Calculations on rock-salt YSb [Fm-3m] with DFT (PBE) yield a mean atomic volume of 29.9 A^3/atom. As measured, it has a volume of 29.28 Å³/atom (diffraction). Calculations on intermetallic CaPtCd [Pnma, No. 62] with DFT (r2SCAN) yield a mean atomic volume of 22.1 A^3/atom. Calculations on Mg2P2O7 [P21/c] with DFT (r2SCAN) yield a mean atomic volume of 10.6 A^3/atom. Experimentally, Mg2P2O7 (C2/m) has a volume of 10.69 Å³/atom (diffraction). With DFT (PBE), we obtain for Cs2W3P3 [P-6m2] a mean atomic volume of 27.2 A^3/atom. With DFT (PBEsol), we obtain for YPtGe2 (yttrium platinum germanide) [Immm, No. 71] a mean atomic volume of 18.9 A^3/atom. Calculations on 4H-zinc(II) sulfide with r2SCAN+rVV10 yield a mean atomic volume of 19.4 A^3/atom. Measurements on ZnS (P63mc) find a volume of 19.81 Å³/atom (4-layer polytype, diffraction). Calculations on aurous iodide (AuI) [P42/ncm, No. 138] with r2SCAN+rVV10 yield a mean atomic volume of 31.9 A^3/atom. Experiment gives AuI (P42/ncm) a volume of 32.48 Å³/atom (diffraction). With DFT (r2SCAN), we obtain for TlAlF4 [I4/mcm] a mean atomic volume of 13.7 A^3/atom. In the lab, TlAlF4 (I4/mcm) shows a volume of 14.11 Å³/atom (diffraction). With r2SCAN+rVV10, we obtain for YHCl [R-3m, No. 166] a mean atomic volume of 18.4 A^3/atom. With r2SCAN+rVV10, we obtain for gallium(III) arsenate (GaAsO4) [P21/c, No. 14] a mean atomic volume of 9.4 A^3/atom. In experiments on GaAsO4 (P3121), the volume is 13.61 Å³/atom (173 K, diffraction). With DFT (r2SCAN), we obtain for Sc2Ti2O7 (scandium titanium oxide) [C2/m, No. 12] a mean atomic volume of 13.1 A^3/atom. Calculations on HfGeTe [P4/nmm, No. 129] with DFT (r2SCAN) yield a mean atomic volume of 23.8 A^3/atom. In the lab, it shows a volume of 21.22 Å³/atom (diffraction). With r2SCAN+rVV10, we obtain for PbCdTeO6 [P-31c] a mean atomic volume of 13.2 A^3/atom. With r2SCAN+rVV10, we obtain for Pb2TeI2 [P-3m1] a mean atomic volume of 39.2 A^3/atom. Calculations on Cu3RhCl6 (copper rhodium chloride) [R3, No. 146] with DFT (PBEsol) yield a mean atomic volume of 21.2 A^3/atom. Calculations on intermetallic BaCu [Pnma, No. 62] with DFT (r2SCAN) yield a mean atomic volume of 35.2 A^3/atom. Calculations on NaSrPO4 [C2/m] with r2SCAN+rVV10 yield a mean atomic volume of 13.2 A^3/atom. With DFT (r2SCAN), we obtain for Ba2PdH (barium palladium hydride) [Fd-3m, No. 227] a mean atomic volume of 30.4 A^3/atom. Calculations on Nd2NiRhC4 [Pmm2] with DFT (r2SCAN) yield a mean atomic volume of 13.8 A^3/atom. Calculations on Zn2NBr [Pna21, No. 33] with r2SCAN+rVV10 yield a mean atomic volume of 17.6 A^3/atom. With DFT (r2SCAN), we obtain for intermetallic PaPtZn2 [Fm-3m, No. 225] a mean atomic volume of 17.8 A^3/atom. Calculations on rhombohedral perovskite praseodymium orthoaluminate with DFT (r2SCAN) yield a mean atomic volume of 10.7 A^3/atom. In experiments on it, the volume is 10.78 Å³/atom (diffraction). With DFT (r2SCAN), we obtain for intermetallic YPtZn [Pnma, No. 62] a mean atomic volume of 19.4 A^3/atom. Calculations on Ti4Cd5N3 [R-3m] with DFT (r2SCAN) yield a mean atomic volume of 14.7 A^3/atom. With r2SCAN+rVV10, we obtain for silver tetraiodobismuthate (AgBiI4) [P2/m, No. 10] a mean atomic volume of 37.8 A^3/atom. Calculations on MgGa2GeO6 [R3, No. 146] with r2SCAN+rVV10 yield a mean atomic volume of 9.5 A^3/atom. With DFT (r2SCAN), we obtain for Ta8Nb2Hg4C5 (tantalum niobium mercury carbide) [R-3m, No. 166] a mean atomic volume of 15.9 A^3/atom. With r2SCAN+rVV10, we obtain for ThSnBr6 (thorium tin bromide) [R-3, No. 148] a mean atomic volume of 34.9 A^3/atom. Calculations on KCdP (potassium cadmium phosphide) [P63/mmc, No. 194] with DFT (r2SCAN) yield a mean atomic volume of 27.8 A^3/atom. Calculations on CuSbI [R-3m, No. 166] with HSE06+D3 yield a mean atomic volume of 27.7 A^3/atom. With DFT (PBE), we obtain for purple plague (gold dialuminide) [Fm-3m, No. 225] a mean atomic volume of 18.6 A^3/atom. Experiment gives AuAl2 (Fm-3m) a volume of 18.00 Å³/atom (diffraction). With BEEF-vdW, we obtain for TiCoGa4Ge (titanium cobalt gallium germanide) [P4/mmm, No. 123] a mean atomic volume of 16.0 A^3/atom.